Computed values

Calculations on B1 Bi3 S6 [Cmc2₁] with DFT-r2SCAN yield a volume of 23.3 Å³/atom.
Calculations on Al2 Ni1 Sc3 [P4/mmm] with DFT-r2SCAN yield a volume of 18.1 Å³/atom.
Calculations on Bi2 In1 K2 Na1 [Ibam] with r2SCAN+rVV10 yield a volume of 35.5 Å³/atom.
Calculations on Ag5 La1 Mg7 [Imm2] with DFT-r2SCAN yield a volume of 20.8 Å³/atom.
Calculations on Ba2PdGa10 [I4/mmm] with DFT-r2SCAN yield a volume of 21.0 Å³/atom.
Calculations on Mo5Rh6Pd [Immm] with DFT-r2SCAN yield a volume of 14.4 Å³/atom.
Calculations on C1 Sc1 Ti2 Zn1 [P4/mmm] with DFT-r2SCAN yield a volume of 15.4 Å³/atom.
Calculations on Bi1 Fe2 O1 [I4₁/amd] with DFT-r2SCAN yield a volume of 17.7 Å³/atom.
Calculations on In2 Sc3 [R-3m] with DFT-r2SCAN yield a volume of 22.9 Å³/atom.
With DFT-r2SCAN, we obtain for Ru1 V5 [Cmmm] a volume of 13.2 Å³/atom.
Calculations on Co3 La2 Mn1 [Cmcm] with DFT-r2SCAN yield a volume of 17.8 Å³/atom.
Calculations on Pu [P2₁/m] with DFT-r2SCAN yield a volume of 24.4 Å³/atom. In the lab, Pu (Fm-3m) shows a volume of 24.89 Å³/atom (diffraction).